cubic boron arsenide, at 8 GPa by GW (G₀W₀@PBE) -> theoretical lowest direct bandgap 4.195 eV [measured: BAs (F-43m) at ambient pressure: smallest direct gap = 4.12 eV (298 K, ellipsometry)]
CaC₆ (Pm3̄m) by DFT (LDA) -> D(E) averaged from about 0.2 eV below to about 0.2 eV above E_F 0.538 states/eV per atom
antifluorite Li2Se (Fm-3m), +1% biaxial strain in the (001) plane by PBEsol on HSE06 bands+SOC -> one-third of the trace of the electron mobility tensor at 300 K 112.2 cm²/Vs, average in-plane electron mobility at 300 K (strain plane) 124.9 cm²/Vs, electron mobility perpendicular to the strained plane at 300 K 86.84 cm²/Vs, p-type carrier mobility at 300 K (orientational average) 26.27 cm²/Vs, average hole mobility in the strained plane at 300 K 25.36 cm²/Vs, hole mobility perpendicular to the strained plane at 300 K 28.10 cm²/Vs
Mo3Cu (Pm-3m) by vdW-DF2 -> D(E) averaged from about 0.2 eV below to about 0.2 eV above E_F 0.649 states/eV per atom, avg. Fermi velocity v_F 5.896 10⁵ m/s
LaI (P63/mmc) by DFT-PBEsol -> Debye temperature derived from elastic moduli 235.2 K
ordered Al₀.₇₅In₀.₂₅N (Cm) by DFT-PBEsol -> bulk modulus 181 GPa
sphalerite-type cadmium telluride by DFT-PBEsol -> cell volume per atom 34.2 Å³ per atom [measured: volume = 34.01 Å³/atom (diffraction)]
Lu₃TiN₄ (Pm3̄m) by DFT-PBEsol -> bulk modulus 206 GPa
HfTaC (P3m1) by WC -> D(E) averaged from about 0.2 eV below to about 0.2 eV above E_F 0.926 states/eV per atom, avg. Fermi velocity v_F 3.052 10⁵ m/s
A7 antimony, (101̄0) in-plane biaxial strain of -2.25% by PBE+D4 -> cell volume per atom 28.9 Å³ per atom [measured: unstrained Sb (R-3m): volume = 29.96 Å³/atom (4 K, diffraction)]
δ-titanium nitride by DFT-PBEsol -> ΔH_f -1.93 eV per atom [measured: formation enthalpy = -80.5 kcal/mol (face-centred cubic)]
β-cristobalite SiO2 (I-42d), +2% uniaxial strain along [001] by PBE0@PBE -> theoretical lowest direct bandgap 8.343 eV [measured: unstrained SiO2 (P42/mnm): optical gap = 8.75 eV (single crystal, 290 K, optical absorption threshold)]